Computed values

## N2Nb3 (10-14) in R-3c, No. 167
r²SCAN results
surface energy γ: 2.56 J/m²

## NaBaBO3 in C2/m
r2SCAN+rVV10, harmonic results
lowest Γ-point optical phonon frequency (r2SCAN, negative if imaginary): 83 cm-1
r2SCAN wavenumber of the highest optical mode at Γ excluding the non-analytical term: 1233 cm-1
lowest r2SCAN vibrational frequency among modes that double the unit cell (negative for an imaginary mode): 37 cm-1
r2SCAN most negative phonon frequency (0 if no imaginary modes): 0 cm-1
r²SCAN maximum phonon frequency ω_max: 1316 cm-1
average phonon frequency (r2SCAN): 419 cm-1

## SbSc6Se5 (10-1) in C2/m, No. 12
r²SCAN results
vacuum work function: 3.26 eV

## cubic O3SrV in Pm-3m, No. 221
r2SCAN+U results
average volume per atom: 11.4 Å3/atom
measured: volume 11.35 Å³/atom (diffraction)

## LaOsSi2 in P21/m, No. 11
r2SCAN, at 300 K with vibrations results
equilibrium volume at 300 K (r2SCAN + phonons): 19.47 Å3/atom

## HfPbS3 in Pnma, No. 62
HSE06 results
computed E_gap: 2.16 eV

## CInTi2 MAX phase (20-21)
r²SCAN results
surface energy γ: 1.97 J/m²

## Fe5Ir in Cmmm, No. 65
r²SCAN results
ρ_calc: 10.55 g/cm3
energy above the lowest-energy combination of other phases: 2 meV per atom
energy of cohesion: 5.19 eV/atom
total DOS at the Fermi energy: 0.47 per eV per atom

## Fe3(SO4)4·2H2O in P21/c
r2SCAN+U results
modulus of rigidity: 39 GPa
Young's modulus: 94 GPa

## TiNi2Rh in P4/mmm
r²SCAN results
B0: 220 GPa

## Ba2YNbO6 in Fm-3m
r²SCAN results
net magnetization: 0.00 μB per atom

## B3NiW3 (113) in Cmcm, No. 63, without spin polarization
r²SCAN results
vacuum work function: 4.95 eV

## MnSnTe4Tl2 (310) in I-42m, No. 121
r2SCAN+rVV10 results
surface energy γ: 0.39 J/m²

## MgMnO6Ti2 in R3, No. 146
spin-polarised G₀W₀@HSE06 (with r2SCAN+U's spin-orbit coupling added) results
conduction band edge spin splitting (HSE06+G0W0 with SOC): 0.00 eV
Eg (HSE06+G0W0+SOC): 4.25 eV
energy of the lowest unoccupied d state above the CBM (G0W0 on HSE06, with SOC): 0.00 eV

## AsFeTa (101) in Pnma, No. 62
r²SCAN results
vacuum work function: 4.12 eV

## CPV2 MAX phase (10-10)
r²SCAN results
vacuum work function: 4.78 eV

## Co5Ga2Mn (001) in I4/mmm, No. 139
r²SCAN results
surface energy γ: 2.16 J/m²

## LuMn2Ga2C in P4/mmm
r²SCAN results
ρ_calc: 8.24 g/cm3
energy above the lowest-energy combination of other phases: 37 meV per atom
energy of cohesion: 4.37 eV/atom
total DOS at the Fermi energy: 0.33 per eV per atom

## Ba3CaO9Ru2 in P63/mmc, No. 194
r²SCAN results
average volume per atom: 14.7 Å3/atom
measured: volume 14.60 Å³/atom (diffraction)

## AuGeSc in P63mc, No. 186
r²SCAN results
average volume per atom: 18.7 Å3/atom
measured: volume 18.34 Å³/atom (diffraction)

## CuSi2Zr2 in C2/m, No. 12
the RPA on formation and cohesion (on r2SCAN's orbitals) results
cohesive energy in the random-phase approximation: 5.57 eV/atom

## C2Te2F6 in P21/c
r2SCAN+D4 results
ρ_calc: 3.49 g/cm3
energy above the lowest-energy combination of other phases: 405 meV per atom

## BaRh3Sn2 in P6/mmm, (21-31) surface
r²SCAN results
surface energy γ: 1.23 J/m²

## InScTe2 in R-3m, No. 166
r2SCAN+rVV10 results
net magnetization: 0.00 μB per atom